{"formula": "Ba3P3O10Cl", "sg": "Pca21", "xc": "B3LYP", "volume [Å³ per atom]": 17, "measured": "volume = 16.64 Å³/atom (293 K, diffraction)"}
{"formula": "orthorhombic Ta3N5", "xc": "DFT (PBEsol)", "volume [Å³ per atom]": 13, "measured": "volume = 12.82 Å³/atom (diffraction)"}
{"formula": "AsI3", "sg": "#148", "xc": "PET-MAD (a learned potential that was trained on r²SCAN), at its own relaxed structure and not DFT's", "volume [Å³ per atom]": 42, "measured": "volume = 40.19 Å³/atom (diffraction)"}
{"formula": "wurtzite MgTe", "sg": "P63mc", "xc": "DFT (r2SCAN)", "volume [Å³ per atom]": 34, "measured": "volume = 32.42 Å³/atom (diffraction)"}
{"formula": "orthorhombic BaI2", "sg": "Pnma", "xc": "r²SCAN+D3", "volume [Å³ per atom]": 42, "measured": "volume = 42.18 Å³/atom (diffraction)"}
{"formula": "Mg7Si4O16H2", "sg": "#5", "xc": "r²SCAN, at 300 K with vibrations", "volume [Å³ per atom]": 9, "measured": "Mg7Si4O16H2 (Pmma): volume = 9.28 Å³/atom (diffraction)"}
{"formula": "Mn3Si", "sg": "#225", "xc": "DFT (r2SCAN)", "volume [Å³ per atom]": 11, "measured": "volume = 11.71 Å³/atom (diffraction)"}
{"formula": "EuF2", "sg": "Fm-3m", "xc": "vdW-DF3-opt2", "volume [Å³ per atom]": 16, "measured": "volume = 16.23 Å³/atom (diffraction)"}
{"formula": "delafossite InCuO2", "sg": "#166", "xc": "HSEsol", "volume [Å³ per atom]": 13, "measured": "volume = 13.60 Å³/atom (diffraction)"}
{"formula": "HgBaS2", "sg": "#26", "xc": "HSEsol", "volume [Å³ per atom]": 27, "measured": "volume = 27.86 Å³/atom (296 K, diffraction)"}
{"formula": "tongbaite (Cr3C2)", "xc": "vdW-DF3-opt2", "volume [Å³ per atom]": 9, "measured": "volume = 9.02 Å³/atom (diffraction)"}
{"formula": "MnB4", "sg": "#14", "xc": "DFT (PBEsol)", "volume [Å³ per atom]": 7, "measured": "MnB4 (C2/m): volume = 7.33 Å³/atom (diffraction)"}
{"formula": "ZnS2", "sg": "Pa-3", "xc": "SCAN", "volume [Å³ per atom]": 17}
{"formula": "m-VLaO4", "xc": "hybrid DFT (HSE06)", "volume [Å³ per atom]": 14, "measured": "volume = 13.90 Å³/atom (293 K, diffraction)"}
{"formula": "CuCsS6", "sg": "#2", "xc": "PBE0", "volume [Å³ per atom]": 28, "measured": "volume = 25.24 Å³/atom (diffraction)"}
{"formula": "UO2", "sg": "Fm-3m", "xc": "rev-vdW-DF2", "volume [Å³ per atom]": 13, "measured": "volume = 13.63 Å³/atom (diffraction)"}